Computed values

AgNiSn (F-43m, No. 216) by DFT (LDA) -> mean atomic volume 17.3 Å³/atom
Si5S6 (C2/m, No. 12) by DFT-PBEsol -> mean atomic volume 16.9 Å³/atom
NaTaO3 (Cmmm, No. 65) by DFT-PBEsol -> mean atomic volume 12.8 Å³/atom [observed: NaTaO3 (Pnma): volume 11.74 Å³/atom (diffraction)]
NbV3Mo2Si2 (Pmm2), +0.5% uniaxial strain along [010] by DFT-PBEsol -> mean atomic volume 13.8 Å³/atom
ScIrCoGe (F-43m, No. 216) by DFT-PBEsol -> mean atomic volume 14.0 Å³/atom
Mg3MnO4 (Pmmm, No. 47), (010)-plane biaxial strain: +0.8% by rigid-ion Morse (force field) -> mean atomic volume 10.0 Å³/atom
CaTcF6 (R-3, No. 148) by DFT-r2SCAN -> mean atomic volume 18.2 Å³/atom
Cd3Hg4Se2Te5 (R3m, No. 160) by SevenNet-0 (machine-learned potential) -> mean atomic volume 34.8 Å³/atom
Pt4In3Ge (I4/mmm) by optPBE-vdW -> mean atomic volume 18.2 Å³/atom
PtCu (P2_13, No. 198) by PET-OMat-S (machine-learned potential) -> mean atomic volume 14.2 Å³/atom
TiGe2 (Pnma, No. 62) by PET-MAD-S 1.6 (machine-learned potential) -> mean atomic volume 16.3 Å³/atom [observed: TiGe2 (Fddd): volume 15.97 Å³/atom (diffraction)]
Mn3CuAl4 (Pmmm, No. 47), (001)-plane biaxial strain: +1.2% by SevenNet-l3i5 (machine-learned potential) -> mean atomic volume 12.9 Å³/atom
Hg3Zn4Te7 (R3m), -3% biaxial strain in the (0001) plane by MACE-MPA-0 (machine-learned potential) -> mean atomic volume 31.5 Å³/atom
LiIr2NaO6 (R3) by DFT-PBEsol -> mean atomic volume 10.3 Å³/atom
Pd2Sn3 (P-3m1, No. 164) by BEEF-vdW -> mean atomic volume 22.7 Å³/atom
cubic Laves phase TiCr2, pressurized to 8 GPa by DFT-PBEsol -> mean atomic volume 12.5 Å³/atom [observed: TiCr2 (P63/mmc) at ambient pressure: volume 14.05 Å³/atom (diffraction)]
TiS (P-6m2) by GFN1-xTB (tight binding) -> mean atomic volume 15.7 Å³/atom [observed: TiS (R-3m): volume 14.86 Å³/atom (diffraction)]
C4H9NO2Te (P-1, No. 2) by r²SCAN+D3(BJ)-ATM -> mean atomic volume 9.7 Å³/atom
CsY2F7 (Cmmm, No. 65) by SevenNet-l3i5 (machine-learned potential) -> mean atomic volume 18.4 Å³/atom
Ba2SnTe3 (C2/c, No. 15), (001)-plane biaxial strain: -0.75% by DFT-HSE06 -> mean atomic volume 40.2 Å³/atom
SnGe2C3Si2 (P1, No. 1), (001)-plane biaxial strain: -1.2% by PET-OMat-S (machine-learned potential) -> mean atomic volume 14.4 Å³/atom
Ni3CuIn2 (P3m1, No. 156) by SevenNet-0 (machine-learned potential) -> mean atomic volume 14.8 Å³/atom
C17H15PO4 (P1) by r²SCAN+D3(BJ) -> mean atomic volume 9.3 Å³/atom
TaHf7N4 (P3m1, No. 156), (0001)-plane biaxial strain: -0.8% by PET-OMat-S (machine-learned potential) -> mean atomic volume 15.1 Å³/atom
Cu2FeAlO4 (P-3m1) by DFT-PBEsol -> mean atomic volume 9.8 Å³/atom
CrRuBr6 (C2/m, No. 12) by rev-vdW-DF2 -> mean atomic volume 25.7 Å³/atom
Pd6Se (R-3m), -2% uniaxial strain along [1-100] by DFT-r2SCAN -> mean atomic volume 15.4 Å³/atom
VCoGe (P4_2/mmc, No. 131) by DFT-r2SCAN -> mean atomic volume 14.0 Å³/atom
SrAg3Al2 (P6/mmm, No. 191), uniaxial strain ε = -1.5% along [0001] by DFT-r2SCAN -> mean atomic volume 20.6 Å³/atom
Hg4Zn2S3Te3 (P3m1, No. 156), pressurized to 6 GPa by Stillinger-Weber (force field) -> mean atomic volume 25.2 Å³/atom
Re3Pt12Co (P4/mmm, No. 123) by DFT-r2SCAN -> mean atomic volume 15.0 Å³/atom
LiAg2 (Fd-3m, No. 227) by HSE03 -> mean atomic volume 19.9 Å³/atom